DFT results

α-cristobalite silica, pressure: 6 GPa by Vashishta (force field) (remark: doubtful: it relaxed to a cell whose proportions differ from the given one's by over 8%) => V/N 11.1 Å^3/atom; vs lab value: SiO2 (P41212) at ambient pressure: volume = 14.40 Å³/atom (338 K, diffraction)
Ga1 In1 N4 Sc2 (Pmm2, orthorhombic) by GGA-PBE => a 3.207 Å, b lattice parameter 4.555 Å, c lattice constant 6.320 Å, density 5.944 g/cc, nearest-neighbor distance averaged over all atoms 2.213 Å
Cd1 Cs2 O6 Se2 (R-3m, rhombohedral), biaxially strained by -0.75% in the (10-10) plane by LDA => lattice strain Δd/d0 of the (10-10) planes 0.602 %
K2PtCl6-type potassium hexachlorotitanate by PET-MAD-S 1.6 (machine-learned potential) => V/N 26.3 Å^3/atom; vs lab value: volume = 26.08 Å³/atom (diffraction)
Cd1 Pb1 S1 Se1 (P4/mmm, tetragonal) by MACE-MPA-0 (machine-learned potential) => bulk modulus B0 50 GPa
Ni2MnHg (Fm-3m) by r²SCAN (remark: without LO-TO splitting) => highest-frequency Γ mode without LO–TO splitting 220 1/cm
titanium nitride, +1% uniaxial deformation along [001] by PBE+D3(BJ)-ATM => V/N 9.4 Å^3/atom; vs lab value: unstrained TiN (Fm-3m): volume = 9.49 Å³/atom (diffraction)
NaCl-type strontium selenide by GW (G₀W₀@PBEsol) => calculated minimum direct band gap 4.157 eV; vs lab value: smallest direct gap = 4.47 eV (NaCl structure, 2 K, at X)
lanthanum niobate (P-4m2, tetragonal) by GGA-PBE => V/N 12.8 Å^3/atom; vs lab value: LaNbO4 (C2/c): volume = 13.85 Å³/atom (diffraction)
Bi1 Ga1 In2 P2 (P3m1, trigonal), biaxially strained by -1.5% in the (0001) plane, cell otherwise fixed by GGA-PBEsol => density of electronic states g(E) within roughly 0.2 eV on either side of the Fermi level 0.043 states/eV per atom, energy difference ΔE with respect to the unstrained lattice 5.666 meV atom⁻¹, average in-plane stress (σxx + σyy)/2 (tensile > 0) -2.235 GPa
C3 Ge5 (P3m1, trigonal) by GFN1-xTB (tight binding) => V/N 15.5 Å^3/atom
Pt2 Ru3 (P-3m1, trigonal) by r²SCAN => density of electronic states g(E) within roughly 0.2 eV on either side of the Fermi level 1.323 states/eV per atom
scandium aluminate (R3c, rhombohedral) by GGA-PBEsol => calculated energy band gap 4.76 eV
Co1 Cu1 Pt1 (P3m1, trigonal) by GGA-PBEsol => magnetization M 0.64 μ_B/atom
aluminum tantalate (Cmc21, orthorhombic), biaxially strained by +2.25% in the (001) plane, cell otherwise fixed by GGA-PBEsol => nearest-neighbor distance averaged over all atoms 1.856 Å, shortest Al nearest-neighbour distance 1.811 Å, largest Al–ligand distance in the first coordination shell 1.953 Å
antifluorite diiridium phosphide by r²SCAN => V/N 14.3 Å^3/atom; vs lab value: volume = 14.19 Å³/atom (diffraction)